Computed values

Task: estimate the PET-OMAD-S (machine-learned potential) result for TaWCN [P3m1, #156].
Answer: shear modulus (VRH average) 206.5 GPa, Young's modulus (Voigt–Reuss–Hill average) 515.4 GPa, elastic stiffness coefficient c11 553.7 GPa, elastic stiffness coefficient c12 201.8 GPa, elastic stiffness coefficient c13 211.7 GPa and elastic stiffness coefficient c33 735.1 GPa

Task: estimate the GGA-PBE result for InGaO3 [R32, #155] (-2.25% equibiaxial strain in (0001), other strain components zero).
Answer: mean nearest-neighbor separation 2.024 Å, shortest O nearest-neighbour distance 1.971 Å and largest O–ligand distance in the first coordination shell 2.081 Å

Q: What does r²SCAN give for SnMgGe2N4 [Cm, #8]?
A: The atomic volume is 13.4 Å^3/atom.

When unstrained Co (P63/mmc) is measured, the volume is 11.08 Å³/atom (diffraction).
Task: estimate the GGA-PBE result for alpha-Co (under biaxial strain of -0.8% in the (0001) plane).
Answer: atomic volume 10.7 Å^3/atom

In the lab, GaAs (F-43m) shows a bulk modulus of 74.7 GPa.
Q: What does GGA-PBE give for wurtzite GaAs [P63mc]?
A: The B0 is 60 GPa.

Task: estimate the LAK result for Mg3PbS4 [Pm-3m].
Answer: density of states N(E) averaged over approximately EF ± 0.2 eV 0.005 states/eV per atom

Task: estimate the DFT-LDA result for NbFeB [P-62m] (remark: doubtful).
Answer: net spin moment 0.00 μB per atom

Q: What does optB88-vdW give for ordered Mn3Al0.5Ga0.5C [Fm-3m, #225] (spin-unpolarized) (remark: doubtful: it includes the strain energy of another functional's geometry)?
A: The energy relative to the FM-initialized state is 139.2 meV per Mn atom.

Task: estimate the GGA-PBEsol result for a sheet of Sn4Se4TeS3 (on the lattice of Zr4Se4TeS3).
Answer: E_vac − E_VBM 5.78 eV

Task: estimate the r²SCAN result for LaHg3 [Pm-3m].
Answer: atomic volume 26.8 Å^3/atom

Q: What does r²SCAN give for HfN [P6_3/mmc, #194] (remark: doubtful)?
A: The lattice parameter c is 5.589 Å.

Task: estimate the r²SCAN result for NaSr2SiI [P4mm].
Answer: atomic volume 43.4 Å^3/atom

Q: What does r²SCAN give for ordered ScIn0.5Ga0.5O3 [R3, #146] (+1.5% [1-100] uniaxial strain)?
A: The frequency of the lowest Γ-point optical mode (negative values denote imaginary frequencies) is 152.8 cm^-1, the mean electronic dielectric constant ε∞ is 4.335 and the long-wavelength index of refraction (isotropic average) is 2.082.

Q: What does GGA-PBE give for YTaO4 [P-4m2, #115] (under an applied pressure of 12 GPa)?
A: The relative volume change is -6.056 %.

Task: estimate the GGA-PBE result for ordered CdSe0.75Te0.25 [P3m1, #156] (+2.4% equibiaxial strain in (0001), other strain components zero) (remark: doubtful: the gap is so narrow that the bands may be crossed or inverted).
Answer: calculated smallest valence-to-conduction band gap at the same k-point 0.067 eV

Q: What does GGA-PBE give for ordered Sn0.25Ge0.75O2 [C2/m, #12] (under biaxial strain of +1% in the (001) plane)?
A: The ΔE vs. the undeformed cell is 1.963 meV atom⁻¹ and the average in-plane normal stress (+ tensile, − compressive) is 3.226 GPa.

Q: What does PBE+U give for SrCa2Cr2O7 [Cmcm, #63]?
A: The highest spin magnetic moment among all atomic sites is 2.040 μB.

Q: What does LDA (VWN) give for Ir6AgNi [P-6m2, #187]?
A: The density of states N(E) averaged over approximately EF ± 0.2 eV is 1.961 states/eV per atom and the highest spin magnetic moment among all atomic sites is 0.002 μB.

Q: What does PET-OMAD-S (machine-learned potential) give for AuAg [R-3m, #166]?
A: The atomic volume is 16.7 Å^3/atom.

Q: What does r²SCAN give for ordered Zr0.5Ti0.5Se2 [P-4m2, #115]?
A: The mass per unit volume is 5.513 g/cc, the mean nearest-neighbor separation is 2.621 Å, the cell length a is 4.547 Å, the lattice parameter c is 6.626 Å and the avg. NN distance at the Se site (2 neighbors) is 2.621 Å.

In the lab, Ge3N4 (phase not stated) shows a density of 5.25 g/cm³ (300 K).
Q: What does GGA-PBE give for Ge3N4 [I-43d]?
A: The mass per unit volume is 5.592 g/cc, the mean nearest-neighbor separation is 1.865 Å, the cell length a is 6.878 Å and the minimum Ge–neighbor distance d_min is 1.865 Å.

Q: What does BLYP give for NaScTi2O6 [I-42m, #121] (remark: doubtful: it includes the strain energy of another functional's geometry)?
A: The ΔEf is -3.13 eV atom⁻¹.

Task: estimate the DFT-LDA result for As3Se2S [P-3m1, #164] (under an applied pressure of 5 GPa).
Answer: density of states N(E) averaged over approximately EF ± 0.2 eV 0.478 states/eV per atom

Measurements on unstrained SiC (3C, F-43m) find a band gap of 2.42 eV (indirect, cryogenic temperature).
Task: estimate the HSE06@PBE result for beta-SiC (+2% equibiaxial strain in (001), other strain components zero).
Answer: calculated VBM–CBM gap 2.08 eV